Simulation summary

We ran PET-MAD-S 1.6 (machine-learned potential) on PbSi7C8 (space group P3m1) and found that its enthalpy of formation is 0.01 eV atom⁻¹. When BaIrAgIn2 (space group I4mm) is calculated with LAK (remark: doubtful: it includes the strain energy of another functional's geometry), the enthalpy of formation is -0.24 eV atom⁻¹. When Ca1 In2 Li1 (space group F-43m) is calculated with PET-MAD-S 1.6 (machine-learned potential), the enthalpy of formation is -0.39 eV atom⁻¹. When IrPdSi2 (space group Pmn21) is calculated with DFT (PBE), the enthalpy of formation is -0.64 eV atom⁻¹. We ran DFT (PBE) on Bi1 Na1 Te2 (space group P4/mmm) (remark: doubtful: it includes the strain energy of another functional's geometry) and found that its enthalpy of formation is -0.42 eV atom⁻¹. We ran DFT (PBE) on S1 Sc4 Se3 (space group Pm-3m) and found that its enthalpy of formation is -1.65 eV atom⁻¹. When Al3 As4 B1 (space group Amm2) is calculated with DFT (PBEsol), the enthalpy of formation is -0.17 eV atom⁻¹. We ran SevenNet-0 (machine-learned potential) on O2 Sn1 Zn1 (space group P4/nmm) (remark: doubtful: it includes the strain energy of another functional's geometry) and found that its enthalpy of formation is -1.20 eV atom⁻¹. When C2 N2 Nb3 Si1 (space group P-6m2) is calculated with DFT-LDA (remark: doubtful: it includes the strain energy of another functional's geometry), the enthalpy of formation is -0.57 eV atom⁻¹. When As1 Cu8 Sb3 (space group P4mm) is calculated with r2SCAN meta-GGA (remark: doubtful: it includes the strain energy of another functional's geometry), the enthalpy of formation is 0.03 eV atom⁻¹. When Al1 Cd4 Sr5 (space group P4/mmm) is calculated with SevenNet-l3i5 (machine-learned potential), the enthalpy of formation is -0.29 eV atom⁻¹. When Cr1 O2 Pd1 (space group C2/m) is calculated with DFT (PBEsol) (remark: doubtful: it includes the strain energy of another functional's geometry), the enthalpy of formation is -1.47 eV atom⁻¹. When B2 Co1 Re2 (space group P4/mbm) is calculated with r2SCAN meta-GGA, the enthalpy of formation is -0.22 eV atom⁻¹. When CdIn2HfO6 (space group P-6m2) is calculated with r2SCAN meta-GGA, the enthalpy of formation is -2.05 eV atom⁻¹. Experimentally, CoTe2 (Pnnm) has a formation enthalpy of -0.282 eV/atom (measured at 603-723 K, corrected to 298 K with estimated heat capacity change, emf cell). When 1T-CoTe2 is calculated with LAK (remark: doubtful: it includes the strain energy of another functional's geometry), the enthalpy of formation is 0.02 eV atom⁻¹. When Hg2 Mg1 Se1 Te2 (space group Imm2) is calculated with PET-OMat-S (machine-learned potential), the enthalpy of formation is -0.45 eV atom⁻¹. When C2 Si1 Sn1 (space group Pmm2) is calculated with DFT (PBEsol), the enthalpy of formation is 0.70 eV atom⁻¹. When Al2 Cd2 Li1 (space group P4/nmm) is calculated with SevenNet-l3i5 (machine-learned potential), the enthalpy of formation is 0.03 eV atom⁻¹. We ran PBE+D3(BJ) on SnSi5C6 (space group P31m) and found that its enthalpy of formation is -0.10 eV atom⁻¹. When Al1 As2 Ti1 Tl1 (space group P-4m2) is calculated with DFT (PBE), the enthalpy of formation is -0.24 eV atom⁻¹. As measured, Hf1 O4 Si1 (I41/amd) has a formation enthalpy of -2050 kJ/mol (powder, 298 K, drop solution calorimetry). We ran DFT (PBEsol) on Hf1 O4 Si1 (space group P2_1/c) and found that its enthalpy of formation is -3.10 eV atom⁻¹. When As2 Mg1 Pt1 (space group R3m) is calculated with MS2 (remark: doubtful: it includes the strain energy of another functional's geometry), the enthalpy of formation is -0.06 eV atom⁻¹. When Ca2 N1 (space group R-3m) is calculated with TPSS (remark: doubtful: it includes the strain energy of another functional's geometry), the enthalpy of formation is -0.81 eV atom⁻¹. As measured, SiC (β, cubic, F-43m) has a formation enthalpy of -65.3 kJ/mol (298 K). When 2H-SiC (initially wurtzite) is calculated with DFT (PBE) (remark: doubtful: it includes the strain energy of another functional's geometry), the enthalpy of formation is -0.23 eV atom⁻¹.